First-principles data

formula  symmetry  case  functional  remark  computed band gap [eV]  measured
In5P2Sb3  Imm2, #44  -  r2SCAN+D4  doubtful: the gap is so narrow that the bands may be crossed or inverted  0.0  -
AgCd2GaS4  Pmn21  -2.4% uniaxial strain along [001]  TASK  -  2.6  unstrained AgCd2GaS4 (Pmn21): band gap 2.28 eV (single crystal, 297 K, optical absorption edge)
In4GaN5  I4/m  -  r2SCAN  -  0.6  Ga0.2In0.8N (alloy, P63mc): band gap 0.98 eV (film, 10 K, photoluminescence)
CuZn2AlTe4  Aem2  -  HSE06  -  1.8  -
WNi3  Pm-3n  -  PBEsol  -  0.0  -
Sb4Ta2O11  P-1, #2  +3% biaxial strain parallel to (001)  HSE06  -  3.9  -
C7H5Br2NO2  P-1  +2% uniaxial strain along [010]  HSE06+D3(BJ)  -  3.7  -
CdSn2O2Cl2  C2/m  -  DD-r2SCANH  -  3.5  -
Be2CdMgTe4  P3m1, #156  -  HSE06  -  2.4  -
ZnCd5STe5  Pmm2, #25  -  PBEsol+U  -  0.5  -
Zn4Pt5Co  P4/mmm, #123  +0.5% biaxial strain parallel to (001)  HSE06  -  0.0  -
Zn3Se2Te  I-4m2, #119  ε_[100] = +2%, uniaxial  r2SCAN  -  1.5  -
W7Nb  P4/mmm, #123  +3.6% strain along the [110] axis, no transverse cell relaxation  HSE06  -  0.0  -
low quartz (silica)  -  -  PBEsol+D3(BJ)  -  5.7  band gap 9.0 eV (quartz, approximate)
CoSbS  P21/c  -  PBEsol  -  0.0  CoSbS (Pbca): band gap 0.62 eV (single crystal, 10 K, absorption edge in optical conductivity)
SnCa6Sr6Si5  P-6, #174  -  r2SCAN  doubtful: the gap is so narrow that the bands may be crossed or inverted  0.1  -
C8O4Se2  Pnnm, #58  under 1 GPa pressure  revM11  -  7.0  -
Mn2CuSe4  C2/m, #12  -  PBEsol  -  0.0  -
C9H3F2NO2S  C2/c, #15  -  mTASK  -  3.6  -
In2TeSe  P3m1, #156  -  HSE06+D3  -  0.9  -
AlIn2PAs2  Imm2, #44  -  rev-vdW-DF2  -  0.4  -
Hg5Cd3O8  P1, #1  under 6 GPa pressure  GW (G₀W₀@r2SCAN)  -  1.4  -
CuAl2-type dimolybdenum boride  -  -3% biaxial strain parallel to (100)  r2SCAN  -  0.0  unstrained Mo2B (I4/mcm): band gap 0 eV (a metal, no gap)
Ta3NaK2O9  P-3m1, #164  -1.6% biaxial strain parallel to (0001)  HSE06  -  3.6  -